First-principles data

RhTi₃H₄ (space group P4/mmm) by r2SCAN meta-GGA -> volume 9.0 Å³/atom
PtPd₂Ti (space group I4/mmm) by r2SCAN meta-GGA -> volume 14.9 Å³/atom
ZnBi₂O₆ (space group P4₂/mnm) by r2SCAN meta-GGA -> volume 12.8 Å³/atom
Be₃Cu₂Zr (space group R3m) by r2SCAN meta-GGA -> volume 11.7 Å³/atom
Pd₂BaGe (space group Pmmn) by r2SCAN meta-GGA -> volume 23.6 Å³/atom
2H-WS2 (space group P63/mmc) by optB86b-vdW -> volume 18.1 Å³/atom [experimental value: volume 17.68 Å³/atom (diffraction)]
NiLi₂Ge₂ (space group I4₁/amd) by r2SCAN meta-GGA -> volume 14.2 Å³/atom
SbCl₄F (space group I-4) by r2SCAN+rVV10 -> volume 26.4 Å³/atom
rubidium tungstate (Rb₂WO₄) (space group Cmcm) by r2SCAN meta-GGA -> volume 21.9 Å³/atom [experimental value: Rb2WO4 (C2/m): volume 20.38 Å³/atom (diffraction)]
calcium pyroniobate (Ca₂Nb₂O₇) (space group Pna2₁) by r2SCAN meta-GGA -> volume 12.9 Å³/atom [experimental value: Ca2Nb2O7 (P21): volume 12.75 Å³/atom (diffraction)]
Lu₅B₃O₁₈C₃ (space group P3) by r2SCAN meta-GGA -> volume 12.5 Å³/atom
ZnNa₄PCl₃ (space group P-3m1) by r2SCAN+rVV10 -> volume 21.1 Å³/atom
Se2S2Cl2 (space group C2/c) by r2SCAN+D4 -> volume 29.5 Å³/atom
SrAs (space group P-62m) by DFT (PBEsol) -> volume 29.9 Å³/atom
SrGeP₂S₆ (space group P2₁) by r2SCAN+rVV10 -> volume 23.0 Å³/atom
RuTh (space group Pm-3m) by r2SCAN meta-GGA -> volume 22.4 Å³/atom